DFT results

Ca2O3S3 (C2, monoclinic) was studied in DFT (r2SCAN) (remark: doubtful: the cell and its end members may not have kept one structure), where its ΔH_mix relative to CaO3 (Aea2) and CaS3 (Aea2) equals -200.7 meV/atom.

S2Se2SnV (P-3m1, trigonal) ((0001) plane strained biaxially by +2%) was studied in rVV10, where its atomic volume equals 22.8 Å³/atom.

Within DFT-PBEsol, Ge2IrNi (Pmc21, orthorhombic) (remark: without LO-TO splitting) is found to have a highest optical phonon frequency at Γ of 274 cm^-1.

I6RbSbZn (P312, trigonal) was studied in hybrid DFT (HSE06), where its calculated band gap equals 3.02 eV.

S2SeY2 (R-3m, rhombohedral) was studied in r2SCAN+D3(BJ), where its density equals 4.037 g/cc, its average nearest-neighbor distance ⟨d_NN⟩ equals 2.701 angstrom and its average distance d_avg from Y to the 6 nearest atoms equals 2.818 angstrom.

Within DFT (r2SCAN), Ni5Zr (Cmmm, orthorhombic) is found to have a heat of formation of -0.21 eV per atom. Experiment gives Ni5Zr (F-43m) a formation enthalpy of -209.9 kJ/mol (powder, calorimetry).

Within DFT (r2SCAN), SiS2 (P3221) is found to have an atomic volume of 21.7 Å³/atom. When SiS2 (I-42d) is measured, the volume is 21.34 Å³/atom (diffraction).

Within DFT (r2SCAN), BaS2Se2Y2 (Cccm, orthorhombic) (in the unit cell of BaIn2S2Se2) is found to have a minimum optical phonon frequency ω_min at the Γ point (imaginary modes negative) of -55.21 cm^-1, a ⟨ε_∞⟩ of 5.053 and an orientationally averaged refractive index in the long-wavelength limit of 2.248.